HSE06 predicts that a Va_O^{0} center (site 1 of 4) in BiGd3O7 [Cmcm] (supercell of 44 atoms) has a computed maximum gap around the Fermi energy of 1.674 eV, a computed energy gap between occupied and unoccupied states of 1.674 eV, a net μ_spin per cell of 84 Bohr magnetons and a maximum local spin moment of 6.937 Bohr magnetons.
r²SCAN gives a Bi_Sb center in Al7P4Sb3 [R3] (1-in-12 replacement) a computed maximum gap around the Fermi energy of 1.532 eV and a computed energy gap between occupied and unoccupied states of 1.532 eV.
HISS gives SnMnNa2Br6 [R3] a computed maximum gap around the Fermi energy of 3.857 eV, a computed energy gap between occupied and unoccupied states of 3.857 eV and a maximum local spin moment of 4.680 Bohr magnetons.
HSE06 predicts that NaRb2P [P6_3/mmc] has a computed maximum gap around the Fermi energy of 0.857 eV and a computed energy gap between occupied and unoccupied states of 0.857 eV.
HSE06 gives a Va_O^{0} center (next to 2 Zr) in TiZr2Ba3O9 [P-3m1] (supercell of 30 atoms) (remark: doubtful: the moment doesn't fit the electron count, so bands are partly filled on this k-mesh) a computed maximum gap around the Fermi energy of 2.303 eV, a computed energy gap between occupied and unoccupied states of 0.000 eV, a net μ_spin per cell of 1.5 Bohr magnetons and a maximum local spin moment of 0.194 Bohr magnetons.
HSE06 predicts that Pt substituting for Cr in rhombohedral CrCl3 [R-3] (1 in 8) (remark: doubtful: the cells may be in different spin or electronic states, so their differences needn't come from the stated change) has a computed maximum gap around the Fermi energy of 1.737 eV, a computed energy gap between occupied and unoccupied states of 1.356 eV and a net μ_spin per cell of 20 Bohr magnetons. As measured, undoped CrCl3 (R-3) has an optical gap of 1.76 eV (single crystal, low-temperature absorbance).
RS-DDH gives a Va_Ca^{0} center in Sn2CaS5 [Pmmn] (supercell of 32 atoms) a computed maximum gap around the Fermi energy of 1.676 eV, a computed energy gap between occupied and unoccupied states of 1.676 eV, a net μ_spin per cell of 2 Bohr magnetons and a maximum local spin moment of 0.355 Bohr magnetons.
HISS predicts that Ga substituting for In (site 3 of 4) in In2AlPSb2 [P3m1] (1 in 16) has a computed maximum gap around the Fermi energy of 0.511 eV and a computed energy gap between occupied and unoccupied states of 0.511 eV.
mBJ gives a Va_Al^{0} center in Al3PO7 [R3m] (supercell of 33 atoms) a computed maximum gap around the Fermi energy of 3.603 eV and a computed energy gap between occupied and unoccupied states of 3.120 eV.
HSE06 gives a P_Se center (site 1 of 3) in a sheet of PtHf2S3Se3 (1-in-9 replacement) a computed maximum gap around the Fermi energy of 1.290 eV and a computed energy gap between occupied and unoccupied states of 0.000 eV.
HSE06 gives a Zn_Sb center (site 1 of 3) in BiSb3S6 [P2_1/m] (1-in-12 replacement) a computed maximum gap around the Fermi energy of 1.421 eV and a computed energy gap between occupied and unoccupied states of 0.000 eV.
PBEsol predicts that CuSiF6 [P-1] has a computed maximum gap around the Fermi energy of 4.290 eV and a computed energy gap between occupied and unoccupied states of 0.434 eV.